At the SevenNet-l3i5 (machine-learned potential) level, Co3NiSi4 [R3] shows an average volume per atom of 11.0 Å³/atom.
At the PET-OMAD-S (machine-learned potential) level, TaRu3 [Pm-3m] shows an average volume per atom of 14.3 Å³/atom.
According to PBEsol, c-boron nitride (uniaxial strain ε = +3% along [111]) has an average volume per atom of 6.0 Å³/atom. Measurements on unstrained BN (F-43m) find a volume of 5.91 Å³/atom (diffraction).
According to SevenNet-l3i5 (machine-learned potential), NiPdGe [P-62m] has an average volume per atom of 13.9 Å³/atom.